DFT results

Within r2SCAN0, K2PdSe10 (space group Pbam) is found to have a volume of 30.3 Å³ per atom.
orthorhombic Cs2SO4 (space group #62) was studied in optB86b-vdW, where its volume equals 19.9 Å³ per atom. In experiments on Cs2SO4 (Pnma), the volume is 20.00 Å³/atom (diffraction).
Within vdW-DF2, chalcopyrite ZnGeP2 (space group #122) is found to have a volume of 22.1 Å³ per atom. Experimentally, ZnGeP2 (I-42d) has a volume of 20.05 Å³/atom (diffraction).
Within PBE, zinc-blende InSb (space group F-43m) is found to have a volume of 36.5 Å³ per atom. When it is measured, the volume is 33.85 Å³/atom (diffraction).
Within PBEsol, monoclinic AuRbI3 (space group #12) is found to have a volume of 39.0 Å³ per atom. Experiment gives AuRbI3 (C2/m) a volume of 40.85 Å³/atom (295 K, diffraction).
Within LAK, bromellite (BeO) is found to have a volume of 6.9 Å³ per atom. Experiment gives BeO (P63mc) a volume of 6.90 Å³/atom (diffraction).
alpha-SnO was studied in rVV10, where its volume equals 18.7 Å³ per atom. In experiments on it, the volume is 17.46 Å³/atom (diffraction).
Within r²SCAN, tetragonal AlNaGe (space group #129) is found to have a volume of 21.1 Å³ per atom. In experiments on it, the volume is 21.46 Å³/atom (diffraction).